DFT results

cubic gallium monophosphide by HSE06@PBE → calculated E_g 2.2 eV [lab value: band gap 2.26 eV (approximate)]
ordered ZnS0.5Se0.5 (No. 160) by HSE06@PBE → calculated E_g 2.6 eV
TiMoNi3Al3 (No. 160) by PET-OMat-S (machine-learned potential) (remark: without LO-TO splitting) → maximum zone-center phonon frequency (no LO-TO splitting) 328 cm⁻¹
GeSi2N4 (No. 9), uniaxial strain ε = -1% along [001] by PBEsol (remark: doubtful) → harmonic average of the effective mass of holes over crystal directions 1.264 mₑ
MoSeTe, nanosheet by PBEsol (remark: doubtful) → ionization potential (IP) 5.5 eV
LiCu4PSb2 (No. 123), constrained to the LiCu4PAs2 lattice by PBEsol → avg. NN distance r_NN 2.305 Å, Sb-site bond length averaged over the 5 nearest neighbours 2.497 Å
Sb2S2Te (I4/mmm), at 3 GPa by PBE → average volume per atom 25 Å^3/atom
BaSrHf2O6 (P4/mmm), P4/mmm order with 67% unlike pairs by PBE → density 7.709 g cm⁻³, avg. NN distance r_NN 2.261 Å
lanthanum yttriate (LaYO3) (No. 156), (11-20) in-plane biaxial strain of -3.6% by PBE → a 3.748 Å, unit-cell parameter c 5.829 Å, density 6.236 g cm⁻³, avg. NN distance r_NN 2.294 Å, smallest first-neighbour distance of yttrium 2.195 Å, maximum first-shell bond length around yttrium 2.252 Å
cobalt monoboride (CoB) (No. 62), uniaxial strain ε = +1% along [100] by PET-OMAD-S (machine-learned potential) → average volume per atom 8 Å^3/atom [lab value: unstrained CoB (Pnma): volume 7.86 Å³/atom (diffraction)]
K2CuBiCl6 (No. 225) by MACE-MPA-0+D3(BJ) (machine-learned potential) → average volume per atom 28 Å^3/atom
ordered Hg0.5Zn0.5Se0.5Te0.5 (No. 160), (10-10) in-plane biaxial strain of -2% by LDA → lowest zone-center optical phonon frequency (negative if imaginary) 18.31 cm⁻¹
SnCdO2 (No. 129) by HSE06@PBE → calculated E_g 1.5 eV
rutile HfO2 (P42/mnm) by SevenNet-0 (machine-learned potential) → average volume per atom 13 Å^3/atom [lab value: HfO2 (P21/c): volume 11.53 Å³/atom (diffraction)]
Ca2VNbO6 (No. 123) by PBE → average volume per atom 12 Å^3/atom
ZnSnO2 (No. 99), pressure: 4 GPa by PBE+D3(BJ) → a 3.834 Å, unit-cell parameter c 4.020 Å, density 6.074 g cm⁻³, avg. NN distance r_NN 2.058 Å, smallest first-neighbour distance of oxygen 2.008 Å, maximum first-shell bond length around oxygen 2.209 Å
Co2Cu3Al5 (No. 123), constrained to the Pt2Cu3Al5 lattice by PBE (remark: doubtful: the k-mesh, or the interpolation on it, may be too coarse) → DOS near E_F (about ±0.2 eV) 0.357 states/eV per atom, spin polarization near the Fermi level 15.48 %
ordered InGa0.5Al0.5O3 (No. 187), uniaxial strain ε = +1.5% along [0001] by PBEsol → strain-induced change in total energy 1.545 meV atom⁻¹, uniaxial stress (+ tensile, − compressive) 3.182 GPa
CdSnS2 (No. 160), uniaxial strain ε = +0.75% along [1-100] by PBE+D3(BJ) → lowest zone-center optical phonon frequency (negative if imaginary) 35.45 cm⁻¹
ZrPI, nanosheet, under an in-plane biaxial strain of +2% by LDA → harmonic average of the effective mass of holes over crystal directions 0.337 mₑ, strain-induced change in total energy 7.138 meV atom⁻¹, mean in-plane 2D stress (positive = tensile) 1.309 N/m
Th2CeO6 (No. 71), uniaxial strain ε = -1.6% along [001] by PBEsol (remark: doubtful) → effective mass of electrons 8.28 mₑ
ordered PbZr0.5Ti0.5O3 (No. 25) by PBEsol → average volume per atom 14 Å^3/atom
SnGe5Se6 (No. 6), (001) in-plane biaxial strain of +0.5% by PBEsol → average volume per atom 23 Å^3/atom
In2GaP3 (No. 119), (110) in-plane biaxial strain of -3% by TASK → harmonic average of the effective mass of holes over crystal directions 0.237 mₑ
B-ditantalum pentoxide by PBEsol → Ta-site bond length averaged over the 6 nearest neighbours 2.000 Å
Ni2ZnPb (No. 225) by r2SCAN → DOS near E_F (about ±0.2 eV) 0.487 states/eV per atom, avg. Fermi velocity v_F 6.653 10⁵ m/s
Sn2TiNbO6 (P4/mmm) by PBEsol → density 6.307 g cm⁻³, avg. NN distance r_NN 2.116 Å, a 3.967 Å, unit-cell parameter c 7.931 Å, Sn-site bond length averaged over the 12 nearest neighbours 2.808 Å
gallium monotelluride (GaTe), nanosheet, under an in-plane biaxial strain of +0.8% by LDA → effective mass of electrons 0.26 mₑ
SnPtS4 (No. 164) by PBE+D3(BJ) → bulk modulus B_0 45 GPa
RbPbI2Br (P4/mmm) by PBE → a 6.408 Å, unit-cell parameter c 5.958 Å, density 4.252 g cm⁻³, avg. NN distance r_NN 3.348 Å, smallest first-neighbour distance of iodine 3.204 Å, maximum first-shell bond length around iodine 3.204 Å
BAl2As2Sb (Cm) by MACE-MPA-0+D3(BJ) (machine-learned potential) → bulk modulus B_0 81 GPa
Al2SeS (P-6m2) by r2SCAN → effective mass of electrons 0.83 mₑ